1. PtAu₇ in Fm3̄m, No. 225, neutral Au-on-Pt antisite, 32 atoms/cell: r²SCAN density of states within about 0.4 eV of the Fermi level 0.261 states/eV per atom
2. YScAuAg, slab model of the (110) surface, ≈10 Å thick, Ag → Zn substitution at the outermost Ag sites: HSE06 work function 3.61 eV
3. MgNiIn(010) surface in Pnma, No. 62, t_film = 8.6 Å: SevenNet-l3i5 (machine-learned potential) surface energy 0.70 J/m²
4. TiPdZnAl(110) surface in F4̄3m, No. 216, t_film = 4.4 Å: optB86b-vdW density of states within about 0.2 eV of the Fermi level 1.128 states/eV per atom
5. Cs₂KCrBr₆(110) surface in Fm3̄m, No. 225, t_film = 11.8 Å: PBEsol ionization potential 5.36 eV
6. KBa₂SbO in C2/m, No. 12: PBEsol volume 29.7 Å³ per atom
7. Mn₂Ni₄Zn₃ in C2/m, No. 12: HISS computed band gap 0.00 eV
8. Hf3Ru2Ni in P4/mmm, (110) surface, 9.0 Å film: r²SCAN surface energy 2.13 J/m²
9. Ba₂TaO₄(001) surface in I4/mmm, No. 139, t_film = 19.9 Å: r²SCAN work function 2.68 eV
10. NbMoO5 in P4/nmm: WC energy of formation -2.40 eV per atom
11. europous iodide in Pbca, No. 61: MACE-MPA-0+D3(BJ) (machine-learned potential) energy of formation -1.98 eV per atom [expt.: EuI2 (P21/c): formation enthalpy = -574.6 kJ/mol (298 K, Knudsen effusion)]
12. Hf₂NbC₃ in P3̄m1, No. 164, Zr at the Nb position, 1 out of 4: r²SCAN substitution energy -0.72 eV
13. Ti₃InN in Cmmm, No. 65, neutral In-on-Ti antisite (15-fold site), 30 atoms/cell: PBEsol density of states within about 0.4 eV of the Fermi level 0.658 states/eV per atom
14. YGaAl2 in P4/mmm: BEEF-vdW density of states within about 0.4 eV of the Fermi level 0.343 states/eV per atom
15. BaSrZn4AlSn3 in I212121: r²SCAN mean distance from Sr to its 16 nearest neighbours 3.579 Å
16. Cu3Au-type Pd₃Sn: rev-vdW-DF2 (remark: doubtful: it includes the strain energy of another functional's geometry) energy of formation -0.50 eV per atom
17. Sc2GeO5 in I41/amd: MACE-MPA-0 (machine-learned potential) elastic constant C44 68.75 GPa, highest zone-centre vibration of the computed cell 818.4 cm⁻¹, Poisson's ratio (Hill average) 0.292, longitudinal speed of sound in a polycrystal 8.069 km/s, transverse speed of sound in a polycrystal 4.376 km/s, elastic Debye temperature 610.1 K
18. TiCuAl(112̄0) surface in P6̄m2, No. 187, t_film = 8.4 Å: PBEsol surface energy 2.02 J/m²
19. Sc₄Rh₂Ga in R3̄m, No. 166: HSE06 density of states within about 0.2 eV of the Fermi level 0.402 states/eV per atom
20. HgBi₂(101̄0) surface in P3̄m1, No. 164, t_film = 11.7 Å: HSE06 work function 4.23 eV
21. Sr₂CuNi₃Sb₄ in C222, No. 21, Co at the Ni position (5-fold site), 1 out of 9: r²SCAN substitution energy 0.66 eV
22. In₂TeS₄ in I4/m, No. 87, neutral Te monovacancy, 28 atoms/cell: vdW-DF2 computed widest gap near the Fermi level 1.672 eV, computed gap between filled and empty levels 0.000 eV
23. MgPb₃S₃Se in Cm, No. 8: MACE-MPA-0 (machine-learned potential) volume 25.8 Å³ per atom
24. Hf₆C₅O in C2/m, No. 12: r2SCAN+D3(BJ)-ATM density of states within about 0.4 eV of the Fermi level 0.183 states/eV per atom